First-principles data

[r2SCAN meta-GGA] Ag1 Ba1 C3 N3 (space group P2₁/m): crystal density = 3.57 g/cm³, cohesive energy per atom = 5.44 eV/atom
[r2SCAN meta-GGA] Ir1 Li1 (space group P6₃/mmc): modulus of rigidity (G) = 65 GPa, Young modulus = 171 GPa
[constrained RPA (on r²SCAN's bands without spin)] beta-TiCl3 (space group P63/mcm), bands: r2scan: on-site Coulomb repulsion U in the frontier d bands from constrained RPA = 4.6 eV, on-site exchange interaction J of the frontier d bands in the constrained random-phase approximation = 0.39 eV, correlation strength U/W of the frontier d bands from constrained RPA = 1.26, ratio of the intersite electron-transfer energy cost to the hopping-induced orbital broadening = 1.72
[r2SCAN meta-GGA] NbRhIr (space group Pnma): net magnetization = 0.00 μ_B/atom
[r²SCAN+rVV10] Cu2 I3 Rb1 (space group Pnma): enthalpy of formation = -0.69 eV/atom
[DFT (PBE)] BaCrTeSe (space group P21/m): crystal density = 5.18 g/cm³, energy relative to competing phases = 120 meV atom⁻¹, cohesive energy per atom = 3.77 eV/atom
[r2SCAN meta-GGA] V3N2 (space group R-3c): modulus of rigidity (G) = 136.9 GPa, Young modulus = 356 GPa
[the Bethe-Salpeter equation (on r²SCAN's bands)] quartz-type BPO₄ (space group P3₁21): lowest singlet exciton binding energy from the Bethe–Salpeter equation = 1.143 eV, energy of the first non-dark singlet exciton relative to the lowest singlet = 83 meV, exciton singlet–triplet splitting = 418.4 meV
[r²SCAN+rVV10] Pb2 Pt1 (space group Fm3̄m): enthalpy of formation = -0.20 eV/atom
[r2SCAN meta-GGA] L12 Pt3Ga (space group Pm-3m): enthalpy of formation = -0.46 eV/atom [measured: formation enthalpy = -165 kJ/mol (powder, direct synthesis calorimetry at 1373 K)]
[r²SCAN+rVV10] Sn1 Te3 Tl4 (space group I4/mcm): crystal density = 8.63 g/cm³, energy relative to competing phases = 0 meV atom⁻¹, cohesive energy per atom = 2.88 eV/atom [measured: density = 8.65 g/cm³ (tetragonal, calculated from lattice parameters, X-ray density)]
[r2SCAN meta-GGA] Y4Cu3Al5 (space group Amm2): modulus of rigidity (G) = 54 GPa, Young modulus = 135 GPa
[r2SCAN meta-GGA] KErO2 (space group R-3m): crystal density = 6.37 g/cm³, energy relative to competing phases = -156 meV atom⁻¹ [measured: density = 6.25 g/cm³ (α-NaFeO2 type, X-ray density)]
[r2SCAN meta-GGA] Ni2 P1 Sn1 (space group Pnma): occupied Ni d-band center = -2.54 eV
[r²SCAN+D4] Se1 Ta1 Te1 (space group P3̄m1): enthalpy of formation = -0.66 eV/atom
[DFT (PBE)] TaN (space group P-62m): bulk modulus = 307 GPa [measured: bulk modulus = 288 GPa (powder, synchrotron X-ray diffraction in a diamond anvil cell)]